Magnéli phase V4O7 by AM05 -> net magnetic moment μ 0.09 Bohr magnetons per atom
alpha-GaTe by revPBE+D3 -> longitudinal sound velocity 3.11 km/s, transverse speed of sound 1.82 km/s, Debye temperature θD 187 K; vs experiment: Debye temperature 158 K (monoclinic)
orpiment (As2S3) by PBE0 -> unit-cell edge length a 4.672 Å, b-axis lattice constant 11.083 Å, lattice parameter c 12.066 Å, beta 112.50 °; vs experiment: a = 4.263, b = 9.606, c = 12.184 Å (monoclinic alpha (orpiment), 300 K, P21/c setting, synchrotron powder XRD, on the paper's own axes)
MnNi in P4/mmm by optB86b-vdW (remark: in its own antiferromagnetic order) -> net magnetic moment μ 0.00 Bohr magnetons per atom
triclinic CuWO4 by RPBE (remark: it relaxed far from the starting structure) -> unit-cell edge length a 5.280 Å, b-axis lattice constant 4.958 Å, lattice parameter c 6.695 Å, α 83.08 °, beta 70.69 °, unit cell angle ∠(a, b) 80.78 °; vs experiment: a = 4.709, b = 5.845, c = 4.884 Å (triclinic cuproscheelite, powder x-ray diffraction, on the paper's own axes)
B20 CoSi in P213 by optB88-vdW -> E_f -0.48 eV/atom; vs experiment: formation enthalpy -100 kJ/mol (298 K)
CdSb-type ZnSb by BEEF-vdW -> modulus of elasticity in shear (isotropic) 26.0 GPa, isotropic modulus of elasticity E 64.4 GPa, aggregate Poisson's ratio 0.238, elastic constant C11 66.5 GPa, elastic constant C12 23.9 GPa, elastic constant C13 26.3 GPa; vs experiment: shear modulus 32.2 GPa (at 300 K, from ultrasonic elastic constants), Young's modulus 80.6 GPa (single crystal, 300 K, Hill average of ultrasonic elastic constants), Poisson's ratio 0.253 (single crystal, 300 K, Hill average of ultrasonic elastic constants)
orthorhombic YFeO3 by PBE+D3 -> m_spin(Fe) 3.51 μ_B
HgTe in F-43m by DFT (r2SCAN) -> modulus of elasticity in shear (isotropic) 13.8 GPa, isotropic modulus of elasticity E 37.1 GPa, aggregate Poisson's ratio 0.345, elastic constant C11 50.2 GPa, elastic constant C12 34.9 GPa, elastic constant C13 34.9 GPa; vs experiment: shear modulus 14.6 GPa (290 K, Hill average from single-crystal stiffnesses), Young's modulus 39.4 GPa (290 K, Hill average from single-crystal stiffnesses), Poisson's ratio 0.35 (290 K, Hill average from single-crystal stiffnesses), C11 53.6 GPa (cubic), C12 36.6 GPa (zinc blende, 300 K)
AuCu3-type YPt3 by DFT-PBE -> volume per atom 17.5 A^3/atom; vs experiment: volume 16.93 Å³/atom (diffraction)
K4Ge(P2S6)2 in C2/c by LAK -> volume per atom 26.3 A^3/atom; vs experiment: volume 25.91 Å³/atom (293 K, diffraction)
Y2Fe14B in P42/mnm by DFT (r2SCAN) -> m_spin(Y) 0.39 μ_B, m_spin(Fe) 2.96 μ_B, m_spin(B) 0.24 μ_B; vs experiment: ordered moment 2.33 μB (for Fe, 20 K, 8j2 site, neutron diffraction)